DFT results

DyCu4In (F-43m) by PBEsol, quasi-harmonic to first order => mean linear thermal expansion at 300 K by PBEsol 14.5 10⁻⁶/K, mean linear thermal expansion from 300 to 1000 K by PBEsol 15.0 10⁻⁶/K, mean Grüneisen parameter at 300 K by PBEsol 1.96, thermal pressure coefficient at 300 K by PBEsol 5.18 MPa/K
orthorhombic AgZn<sub>5</sub> (Cmmm) by r²SCAN => volume 15 Å³/atom
cubic AuRa<sub>2</sub>Sb (Fm-3m) by r²SCAN => formation energy -1.0 eV/atom
Rb2HgTe2 (Cmc21) by GW (G0W0@r2SCAN) => computed band gap 1.4 eV
delafossite CuO<sub>2</sub>Sm by r2SCAN+rVV10 => density 6.23 g/cm³, energy above competing phases 67 meV/atom
BaNiRuP2 (I-4m2) by r²SCAN (remark: the magnetic order is undecided) => largest atomic moment 0.27 μB, magnetisation 0.07 T, size of the spin polarisation at Fermi level 25 %, lead of parallel spins over the best other order 1 meV per magnetic atom
rhombohedral Te<sub>2</sub>TlY (R-3m) by r2SCAN, of the electrons alone, at long wavelengths => birefringence 0.098, refractive index 2.979
monoclinic F<sub>18</sub>La<sub>5</sub>Y (C2) by HSE06 => computed least direct gap 9.81 eV
cubic Bi<sub>12</sub>LaRu<sub>4</sub> (Im-3) by r²SCAN => volume 27 Å³/atom
Mg9Se8Br2 (R-3m) by r2SCAN+rVV10 => lowest optical vibration at Γ 22 cm⁻¹, highest vibration at Γ, with the longitudinal shift 337 cm⁻¹, least principal static permittivity 9.91
rhombohedral CaRb<sub>4</sub>Sb<sub>2</sub> (R-3m) by r2SCAN+rVV10 => volume 54 Å³/atom
tetragonal As<sub>2</sub>BaHg<sub>2</sub> (I4/mmm) by r²SCAN => density 8.56 g/cm³, energy above competing phases 124 meV/atom, cohesive energy 2.21 eV/atom, states at Fermi level 0.34 per eV per atom
tetragonal aluminum arsenate (I-4) by r2SCAN+rVV10 => volume 16 Å³/atom; vs observed: volume 13.29 Å³/atom (diffraction)
rhombohedral LiSbTe<sub>2</sub> (R-3m) by HSE06+D3 => net magnetic moment 0.0 μB/atom
LaB6 (Pm-3m) by PBEsol, Reuss's bound at 300 K => Reuss bulk modulus at 300 K by PBEsol 173 GPa; vs observed: bulk modulus 163.2 GPa (single crystal, 300 K, derived from measured elastic constants, sound velocity)
Li2Pb2Te3 (R-3m) by r2SCAN, of the electrons alone, at long wavelengths => birefringence 0.414, refractive index 3.421
fcc lanthanum trihydride by r²SCAN => volume 11 Å³/atom
monoclinic AsHgO<sub>4</sub>Zn (C2/m) by r2SCAN+rVV10 => density 6.02 g/cm³, energy above competing phases 41 meV/atom, cohesive energy 3.67 eV/atom
trigonal lanthanum oxyselenide (P-3m1) by HSE06 => computed least direct gap 3.65 eV
tetragonal Cu<sub>2</sub>MoTe<sub>4</sub> (I-42m), gap: HSE06, wavelength: 589, thickness: 500 by r²SCAN => computed Kane energy of the transition across the least direct gap 0.00 eV
Cs2Hg3PbBi4 (P4mm) by r2SCAN+rVV10 => share of sunlight that a flat surface absorbs 44 %, plasmonic quality −ε1/ε2 at 633 nm 0.00, reflectance at 633 nm 45 %, transmittance of daylight through a film 10 nm thick 40 %, contrast of the reflectance between polarisations at 633 nm 1 points, ratio of the second-greatest to the greatest of the three principal plasma energies 1
orthorhombic Cl<sub>2</sub>InTl (Pmmn) by r2SCAN+rVV10 => density 5.57 g/cm³, energy above competing phases 38 meV/atom, cohesive energy 3.00 eV/atom
hexagonal Be<sub>3</sub>CuLiMg (P6<sub>3</sub>mc) by r²SCAN => net magnetic moment 0.0 μB/atom
rhombohedral cesium cadmium nitrite (R3) by HSE06 => computed band gap 4.3 eV